Simulation summary

La2Pd2GaAs (lanthanum palladium gallium arsenide) [P-6m2]; PBEsol; DOS near EF (about ±0.2 eV): 0.779 states/eV per atom; Voigt–Reuss–Hill shear modulus: 21.92 GPa; E_VRH: 60.86 GPa; elastic constant C11: 157.7 GPa; elastic constant C12: 100.4 GPa; elastic constant C13: 65.92 GPa
Ca3STe2 [P-3m1]; evGW0@r2SCAN; computed band gap Eg: 3.23 eV
TaNb3C2P2 [P3m1]; PET-OMat-S (machine-learned potential) (remark: without LO-TO splitting); highest optical phonon frequency at Γ: 597 cm⁻¹
Cd4MgSeTe4 [R3m]; HSE06; computed band gap Eg: 1.40 eV
PtTiTe3S [P3m1]; LDA; DOS near EF (about ±0.2 eV): 0.792 states/eV per atom; spin polarization P close to the Fermi level: 25.82 %; largest on-site spin moment: 0.183 μB
intermetallic Y3CuZn2 [P-3m1], in the Y3AuZn2 lattice; r2SCAN; DOS near EF (about ±0.2 eV): 0.797 states/eV per atom; direction-averaged Drude plasma frequency: 3.837 eV; basal-plane Drude plasma energy ħω_p: 4.033 eV; c-axis unscreened plasma energy: 3.412 eV; product of resistivity and electron mean free path, averaged over directions: 14.59 10⁻¹⁶ Ω m²; basal-plane ρλ: 13.14 10⁻¹⁶ Ω m²
intermetallic TiWNi2Zn2 [P-3m1]; AM05; ΔHf: -0.16 eV atom⁻¹
Cd4Hg2S3TeSe2 [Cm], biaxial ε∥ = -3.6%, (001) plane; SG4; E(ε) − E(0): 18.88 meV/atom; average of the two in-plane principal stresses (tension taken as positive): -2.943 GPa
InGa4AlP6 (indium gallium aluminum phosphide) [P3m1]; PET-OMat-S (machine-learned potential); bulk modulus B: 73 GPa
V2MoFe [F-43m]; WC; net spin moment: 0.14 μB/atom
La3Y3InGa2Ge3 [C2]; HSE06; DOS near EF (about ±0.4 eV): 0.570 states/eV per atom; LaYGaGe–LaYInGe mixing energy (Amm2 endmembers as reference): 5.183 meV/atom
YH2S2Cl [P21/m]; r2SCAN; average high-frequency dielectric constant: 3.911; direction-averaged n(0): 1.978
AlP [Cmc21]; PET-OMAD-S (machine-learned potential); Voigt–Reuss–Hill shear modulus: 40.25 GPa; E_VRH: 103.8 GPa; frequency of the highest optical mode at Γ in the computed cell: 431.9 cm⁻¹; Poisson's ratio (Voigt–Reuss–Hill average): 0.290; vL (polycrystal): 7.606 km s⁻¹; transverse sound velocity vt of the polycrystalline aggregate: 4.139 km s⁻¹
TiGeO4 [Pmn21]; HSE06; computed band gap Eg: 3.32 eV
Bi4O7 (bismuth oxide) [P-1], biaxial ε∥ = +3%, (100) plane; r2SCAN; computed direct band gap: 1.750 eV; vs lab value: unstrained Bi4O7 (P-1): band gap 1.82 eV (powder, UV-vis diffuse reflectance)
HfWS2Se2 [C2/m]; HISS; computed band gap Eg: 0.00 eV
CuNb2O6 [P-1]; PBEsol (remark: not the ground state; doubtful); orientationally averaged effective hole mass (harmonic average): 1.163 mₑ
InGaAl2Sb4 (indium gallium aluminum antimonide) [Cm]; r2SCAN; lowest optical phonon frequency at Γ (imaginary shown as negative): 41.35 cm⁻¹
intermetallic HfPdGa [P-6m2]; PET-OMAD-S (machine-learned potential) (remark: without LO-TO splitting); highest optical phonon frequency at Γ: 231 cm⁻¹
Hf2NbC2 (hafnium niobium carbide) [R-3m]; HSE06; DOS near EF (about ±0.2 eV): 0.579 states/eV per atom
cristobalite-type PNO [I212121], biaxial ε∥ = -1%, (010) plane; r2SCAN; computed direct band gap: 6.303 eV
Y6In2GaP3 [C2/m]; PBEsol; density ρ: 5.200 g cm⁻³; mean nearest-neighbor separation: 2.833 Å; lattice constant a: 6.700 Å; unit-cell edge length b: 11.58 Å; unit cell dimension c: 7.935 Å; cell angle beta (conventional cell): 106.3 °
D022-Mn3Ga [I4/mmm], -1% uniaxial strain along [001]; WC; net spin moment: 0.44 μB/atom; vs lab value: unstrained Mn3Ga (D022, I4/mmm): saturation moment per atom 0.26 μB
Al2WO6 (aluminum tungsten oxide) [P-31m]; PBEsol; average volume per atom: 9.3 Å^3/atom
B20 PtAl [P213], +2.25% [110]/[001] shear strain; optB88-vdW; DOS near EF (about ±0.2 eV): 0.221 states/eV per atom; E(ε) − E(0): 1.663 meV/atom; shearing stress: 1.576 GPa
FrCs3Br4 (francium cesium bromide) [Cmmm]; HSE06; computed band gap Eg: 5.28 eV
SrZn2O3 (strontium zinc oxide) [Immm], under biaxial strain of -4.5% in the (001) plane, other dimensions fixed; vdW-DF2; computed direct band gap: 2.053 eV
ZnHOF [R3m], started as R3m; GW (G0W0 from r2SCAN); computed direct band gap: 6.191 eV
intermetallic BaSr2Bi2 [P-3m1]; mTASK; computed direct band gap: 2.835 eV
BaPtZn2Ge (barium platinum zinc germanide) [I4mm]; HSEsol; computed band gap Eg: 0.00 eV
BaNi2Sn2O7 [I4/mmm]; PBEsol+SOC (remark: not the ground state); DOS near EF (about ±0.4 eV): 0.172 states/eV per atom; largest on-site spin moment: 1.500 μB; largest orbital moment magnitude on any atom: 0.158 μB
In3Ga2Sb5 (indium gallium antimonide) [I-4m2]; PBEsol; ΔHf: -0.08 eV atom⁻¹